Calculations on tantalum molybdenum sulfide (TaMoS4) (P-6m2) (+2% biaxial strain in the (0001) plane) with PW91 yield an electronic DOS in a window of about ±0.2 eV centered on the Fermi energy of 0.400 states/eV per atom.
With DFT-PBE, we obtain for FeB-type manganese monoboride an electronic DOS in a window of about ±0.2 eV centered on the Fermi energy of 0.505 states/eV per atom, a spin polarisation near the Fermi level of 28.19 % and a maximum local spin moment of 1.810 μB.
With BLYP, we obtain for niobium chromium silicide (NbCr2Si6) (C222) an electronic DOS in a window of about ±0.2 eV centered on the Fermi energy of 0.448 states/eV per atom.
Calculations on WTiSSe3 (P3m1) (+3% biaxial strain in the (0001) plane, other dimensions held) with PBE+D3(BJ) yield an electronic DOS in a window of about ±0.2 eV centered on the Fermi energy of 0.208 states/eV per atom, an energy difference ΔE with respect to the unstrained lattice of 21.85 meV atom⁻¹ and a ⟨σ∥⟩ (tension positive) of 5.733 GPa.
Calculations on rock-salt SiC (Fm-3m) with DFT-PBEsol yield an electronic DOS in a window of about ±0.2 eV centered on the Fermi energy of 0.136 states/eV per atom and a relative energy vs. the P3m1 polymorph of 655.3 meV atom⁻¹.
In the lab, AgZn (Pm-3m) shows a C11 of 101.9 GPa (ultrasonic pulse-echo data of Matsuo 1980). Calculations on beta′-AgZn with DFT (r2SCAN) yield an electronic DOS in a window of about ±0.2 eV centered on the Fermi energy of 0.236 states/eV per atom, a Fermi velocity averaged over the Fermi surface of 15.21 10⁵ m/s, a polycrystalline shear modulus in the Voigt-Reuss-Hill approximation of 26.79 GPa, an E_VRH of 74.24 GPa, a C11 of 116.7 GPa and a C12 of 104.0 GPa.
Calculations on MoReS2Se2 (P3m1) with DFT (r2SCAN) yield an electronic DOS in a window of about ±0.2 eV centered on the Fermi energy of 0.468 states/eV per atom.
Calculations on platinum digermanide (Pnnm) (+1% biaxial strain in the (100) plane) with DFT-PBE yield an electronic DOS in a window of about ±0.2 eV centered on the Fermi energy of 0.382 states/eV per atom, an energy difference ΔE with respect to the unstrained lattice of 1.511 meV atom⁻¹ and a ⟨σ∥⟩ (tension positive) of 1.239 GPa.
With DFT (LDA), we obtain for hexagonal close-packed germanium an electronic DOS in a window of about ±0.2 eV centered on the Fermi energy of 0.419 states/eV per atom.
With rev-vdW-DF2, we obtain for the Fe-Ru compound Fe7Ru (P-6m2) (at 4 GPa) (remark: doubtful) an electronic DOS in a window of about ±0.2 eV centered on the Fermi energy of 1.161 states/eV per atom.
Calculations on Hf2Sn2PI (P4mm) with optB86b-vdW (remark: doubtful) yield an electronic DOS in a window of about ±0.2 eV centered on the Fermi energy of 0.254 states/eV per atom.
Calculations on platinum silicide (Pt2Si3) (P63/mmc) (-1.6% biaxial strain in the (0001) plane) with LAK yield an electronic DOS in a window of about ±0.2 eV centered on the Fermi energy of 0.250 states/eV per atom.
Calculations on L12 Fe3Au with WC yield an electronic DOS in a window of about ±0.2 eV centered on the Fermi energy of 0.949 states/eV per atom, a Fermi velocity averaged over the Fermi surface of 3.663 10⁵ m/s, a spin polarisation near the Fermi level of -69.09 % and a maximum local spin moment of 2.616 μB.
Calculations on the Co-Pd compound Co3Pd (Pmmm) with PW91 yield an electronic DOS in a window of about ±0.2 eV centered on the Fermi energy of 0.989 states/eV per atom, a Fermi velocity averaged over the Fermi surface of 2.985 10⁵ m/s, a spin polarisation near the Fermi level of -73.36 % and a maximum local spin moment of 1.788 μB.
Calculations on HfZrNi6 (P-6m2) with LDA (VWN) yield an electronic DOS in a window of about ±0.2 eV centered on the Fermi energy of 0.255 states/eV per atom.
Calculations on the Na-Hg compound NaHg2 (Fd-3m) (on the lattice of NaAg2) with DFT-PBEsol (remark: doubtful) yield an electronic DOS in a window of about ±0.2 eV centered on the Fermi energy of 0.299 states/eV per atom.